{"compound": "As8O11", "space_group": "P1", "method": "r2SCAN with independent particles and G0W0's gap, at long wavelengths", "IPA birefringence Δn(0) in the static limit": 0.124, "long-wavelength refractive index (IPA)": 1.94}
{"compound": "MgCdSn2P4", "space_group": "I-4, no. 82", "method": "r2SCAN with independent particles and r2SCAN's gap, at long wavelengths", "IPA birefringence Δn(0) in the static limit": 0.023, "long-wavelength refractive index (IPA)": 3.10}
{"compound": "NaAg2HS2", "space_group": "P3m1, no. 156", "method": "r2SCAN with independent particles and r2SCAN's gap, at long wavelengths", "IPA birefringence Δn(0) in the static limit": 0.182, "long-wavelength refractive index (IPA)": 2.54}
{"compound": "Sr4Al6O12Te", "space_group": "I-43m, no. 217", "method": "r2SCAN with independent particles and HSE06's gap, at long wavelengths", "IPA birefringence Δn(0) in the static limit": 0.000, "long-wavelength refractive index (IPA)": 1.72}
{"compound": "MgSn2Br4Cl2", "space_group": "C2/m, no. 12", "method": "r2SCAN+rVV10 with independent particles and G0W0's gap, at long wavelengths", "IPA birefringence Δn(0) in the static limit": 0.117, "long-wavelength refractive index (IPA)": 2.02}
{"compound": "Mg2ZnBN3", "space_group": "P63/mmc, no. 194", "method": "r2SCAN+rVV10 with independent particles and HSE06's gap, at long wavelengths", "IPA birefringence Δn(0) in the static limit": 0.039, "long-wavelength refractive index (IPA)": 2.08}
{"compound": "Ge3N4", "space_group": "P31c", "method": "r2SCAN with independent particles and HSE06's gap, at long wavelengths", "IPA birefringence Δn(0) in the static limit": 0.007, "long-wavelength refractive index (IPA)": 2.09, "experiment": "Ge3N4 (Fd-3m): refractive index 2.4 (Brillouin scattering combined with laser ultrasonics)"}
{"compound": "UO2Br2 (uranyl bromide)", "space_group": "Cmmm, no. 65", "method": "r2SCAN+rVV10 with independent particles and HSE06's gap, at long wavelengths", "IPA birefringence Δn(0) in the static limit": 0.177, "long-wavelength refractive index (IPA)": 1.94}
{"compound": "NaInSe2", "space_group": "R-3m, no. 166", "method": "r2SCAN+rVV10 with independent particles and HSE06's gap, at long wavelengths", "IPA birefringence Δn(0) in the static limit": 0.130, "long-wavelength refractive index (IPA)": 2.58}
{"compound": "CsMoAsO6", "space_group": "Ima2", "method": "r2SCAN with independent particles and HSE06's gap, at long wavelengths", "IPA birefringence Δn(0) in the static limit": 0.081, "long-wavelength refractive index (IPA)": 2.19}
{"compound": "ScSBr", "space_group": "P42/mmc, no. 131", "method": "r2SCAN with independent particles and HSE06's gap, at long wavelengths", "IPA birefringence Δn(0) in the static limit": 0.113, "long-wavelength refractive index (IPA)": 2.29}
{"compound": "SrSb2O2S2", "space_group": "P-1", "method": "r2SCAN+rVV10 with independent particles and HSE06's gap, at long wavelengths", "IPA birefringence Δn(0) in the static limit": 0.968, "long-wavelength refractive index (IPA)": 2.92}
{"compound": "AsSI (arsenic sulfoiodide)", "space_group": "Pna21, no. 33", "method": "r2SCAN+rVV10 with independent particles and r2SCAN+rVV10's gap, at long wavelengths", "IPA birefringence Δn(0) in the static limit": 0.454, "long-wavelength refractive index (IPA)": 2.88}
{"compound": "InNbCl6", "space_group": "P312, no. 149", "method": "r2SCAN+rVV10 with independent particles and HSE06's gap, at long wavelengths", "IPA birefringence Δn(0) in the static limit": 1.779, "long-wavelength refractive index (IPA)": 3.31}
{"compound": "Mg2Si (magnesium silicide)", "space_group": "Fm-3m, no. 225", "method": "r2SCAN with independent particles and G0W0's gap, at long wavelengths", "IPA birefringence Δn(0) in the static limit": 0.000, "long-wavelength refractive index (IPA)": 3.56, "experiment": "refractive index 4 (at 550 nm, approximate value)"}
{"compound": "MgTeCl6", "space_group": "P-31c, no. 163", "method": "r2SCAN+rVV10 with independent particles and G0W0's gap, at long wavelengths", "IPA birefringence Δn(0) in the static limit": 0.040, "long-wavelength refractive index (IPA)": 1.99}